Calculated properties

| compound | symmetry | case | functional | remark | result | experiment |
|---|---|---|---|---|---|---|
| MnB | I4_1/amd, No. 141 | - | DFT (r2SCAN) | - | B_0 249 GPa | - |
| La8In6AlTl | Fmm2, No. 42 | - | TM | - | density of electronic states g(E) within roughly 0.4 eV on either side of the Fermi level 1.234 states/eV per atom | - |
| ZnCuAg3 | Cm | - | HSEsol | - | density of electronic states g(E) within roughly 0.4 eV on either side of the Fermi level 0.227 states/eV per atom | - |
| Zn2In2S5 | R3m, No. 160 | - | HSE06+D3 | - | calculated E_g 1.03 eV | band gap 2.7 eV (IIIa, 300 K, direct, E perpendicular to c, absorption) |
| ZrNb3CrN5 | R3m, No. 160 | - | TM | doubtful: it includes the strain energy of another functional's geometry | heat of formation -1.14 eV per atom | - |
| Co | P4132 | -4.5% biaxial strain in the (110) plane | EAM (force field) | - | energy difference ΔE with respect to the unstrained lattice 39.26 meV/atom; mean biaxial stress (tension positive) -12.53 GPa | - |
| gamma-GaSe | R3m | +1% uniaxial strain along [11-20] | HSE06+D3 | - | lattice parameter c 24.43 Å; crystal density 4.915 g/cc; average nearest-neighbor distance 2.453 Å; distance from selenium to the closest atom in its first coordination shell 2.457 Å; longest Se bond length in the first coordination shell 2.465 Å | unstrained GaSe (3-layer polytype, R3m): a = 3.755, c = 23.92 Å; unstrained GaSe (hexagonal, layered): density 5.03 g/cm³ |
| Ga4AlInN6 | Cmmm, No. 65 | uniaxially strained by +1.6% along [001], zero transverse strain | DFT (PBEsol) | without LO-TO splitting | ω_max(Γ) 663 cm-1 | - |
| Fe2Pt | P-3m1, No. 164 | - | HSE12 | - | density of electronic states g(E) within roughly 0.2 eV on either side of the Fermi level 0.301 states/eV per atom; spin polarization P close to the Fermi level -32.32 %; maximum local spin moment 3.586 Bohr magnetons | - |
| Fe3Co3Pt2 | Fmmm, No. 69 | -2.25% (010) biaxial strain | EAM (force field) | - | atomic volume 11.7 Å3/atom | - |
| La4PtCu2Pd | Pmm2, No. 25 | - | PET-OMat-S (machine-learned potential) | - | heat of formation -0.60 eV per atom | - |
| Pt5Ag | Cmmm | - | DFT (PBEsol) | - | heat of formation 0.02 eV per atom | - |
| Ti3Co5Al2 | P4/mmm | - | DFT (PBEsol) | - | atomic volume 12.1 Å3/atom | - |
| LaV2Si2C | P4/mmm | - | DFT (r2SCAN) | - | a 4.075 Å; lattice parameter c 5.582 Å; crystal density 5.534 g/cc; average nearest-neighbor distance 2.327 Å; distance from lanthanum to the closest atom in its first coordination shell 2.791 Å; longest La bond length in the first coordination shell 3.456 Å | - |
| Ti6Co5Ir | Immm, No. 71 | +2% strain applied along the [010] axis | DFT (PBEsol) | - | longest Ir bond length in the first coordination shell 3.027 Å; mean ε_trans -0.818 % | - |
| Na3PuO4 | Fmmm, No. 69 | +3.6% (001) biaxial strain | AM05+U | - | net magnetic moment μ 0.38 Bohr magnetons per atom | - |